Compound, Space group, Case, Functional, Remark, Result, measured
trigonal MoSi3C4, "P3m1, #156", "neutral C vacancy defect (site 3 of 4), 32-atom cell", r2SCAN meta-GGA, -, density of states within about 0.4 eV of the Fermi level 0.251 states/eV per atom, -
hexagonal MnPdGe (manganese palladium germanide), "P-62m, #189", -, r2SCAN meta-GGA, -, density of states within about 0.4 eV of the Fermi level 0.349 states/eV per atom; spin polarisation near the Fermi level -7.83 %; largest spin moment on one atom 3.844 μB, -
tetragonal Y2Sc3N5 (yttrium scandium nitride), "I4/mmm, #139", -, DFT (PBEsol), -, formation energy -1.95 eV/atom, -
Ba3SrF4I4, -, ultrathin sheet, PBE0@PBE, doubtful, electron affinity 1.81 eV, -
orthorhombic WCoSi (tungsten cobalt silicide), "Pnma, #62", -, PW91, -, density of states within about 0.4 eV of the Fermi level 0.693 states/eV per atom, -
LiO, P-62m, "neutral Li vacancy (site 1 of 2), 36-atom cell, Li-rich", MACE-MPA-0 (machine-learned potential), -, formation energy 3.12 eV, -
LiF (lithium fluoride), -, -, PET-OMat-S (machine-learned potential), -, volume 8.4 Å³/atom, volume 8.17 Å³/atom (diffraction)
orthorhombic YGaScInN4, "Pmm2, #25", -, RPBE, doubtful: it includes the strain energy of another functional's geometry, energy of mixing from Y2ScInN4 and Ga2ScInN4 in the Pmmm structure -13.73 meV/atom, -
rhombohedral InCu3O2 (indium copper oxide), "R-3m, #166", -, MACE-MPA-0 (machine-learned potential), -, formation energy -0.53 eV/atom, -
tetragonal intermetallic RuCuAl4, "P4/nmm, #129", "(100) facet, 10.3 Å film", WC, -, theoretical band gap 0.00 eV, -
rutile hafnium dioxide, -, "(001) facet, 9.6 Å film", HSE06@PBE, -, ionization potential 7.27 eV, -
monoclinic Sb4S3Te3, "C2/m, #12", "(010) facet, 8.1 Å film", r2SCAN meta-GGA, -, electron affinity 4.01 eV, -
cubic TiSiO4 (titanium orthosilicate), "F-43m, #216", "Bi-for-Ti substitution, 1 in 4", DFT (PBE), -, net spin moment of the cell 1 μB; largest spin moment on one atom 0.242 μB, -
InGa2P2Sb, P3m1, "neutral P vacancy (next to 4 Ga), 24-atom cell, from the pure elements", WC, doubtful: it includes the strain energy of another functional's geometry, formation energy 2.11 eV, -
TaSi2, -, "(0001) film, about 9 Å thick, with Al for the outermost Si", revPBE, -, density of states within about 0.2 eV of the Fermi level 0.539 states/eV per atom, -
α-quartz germanium oxide, "P3121, #152", -, DFT (PBE), -, lattice constant a 5.090 Å; lattice constant c 5.768 Å; density 4.027 g/cm³; mean distance to the nearest neighbour 1.767 Å; shortest distance between two atoms 1.767 Å, "a = 4.97, c = 5.65 Å (low-quartz structure, hexagonal), density 4.25 g/cm³ (hexagonal, 298 K)"
monoclinic Pb3Cd3Se2STe3, "Cm, #8", -, RPBE, -, hole mass (harmonic mean over directions) 0.473 m_e; energy of mixing from PbCdSeTe and PbCdSTe in the R3m structure 0.789 meV/atom, -
orthorhombic Si2CGe, "Pmc21, #26", -, r2SCAN meta-GGA, -, lattice constant a 3.441 Å; lattice constant b 6.092 Å; lattice constant c 5.724 Å, -
CuGaTe2, R-3m, "(11-20) surface, 8.1 Å film", DFT (PBE), -, mean distance to the nearest neighbour 2.670 Å; distance between the film's outermost nuclei 6.221 Å; shortest distance between two atoms 2.618 Å, -
tetragonal TiO2 (titanium(IV) oxide), "P42/nmc, #137", -, DFT (PBEsol), -, lattice constant a 3.366 Å; lattice constant c 5.120 Å; density 4.573 g/cm³; mean distance to the nearest neighbour 1.891 Å; mean distance from Ti to its 4 nearest neighbours 1.891 Å, "TiO2 (rutile, P42/mnm): density 4.25 g/cm³"
orthorhombic CrTaO4 (chromium(III) tantalate), "Pmn21, #31", "(100) facet, 4.5 Å film", WC, -, ionization potential 5.18 eV, -
rhombohedral Sb2Te3 (antimony tritelluride), "R-3m, #166", "ultrathin sheet, 3 layers", r2SCAN+D4, -, electron affinity 4.25 eV, -
BaThBr6, Pmma, "neutral Cu interstitial, 32-atom cell", r2SCAN+rVV10, -, net spin moment of the cell 1 μB; largest spin moment on one atom 0.222 μB, -
trigonal ZrTe2 (zirconium(IV) telluride), "P-3m1, #164", "neutral Li interstitial defect, 27-atom cell, Te-rich", SevenNet-l3i5 (machine-learned potential), doubtful: it includes the strain energy of another functional's geometry, formation energy -1.14 eV, -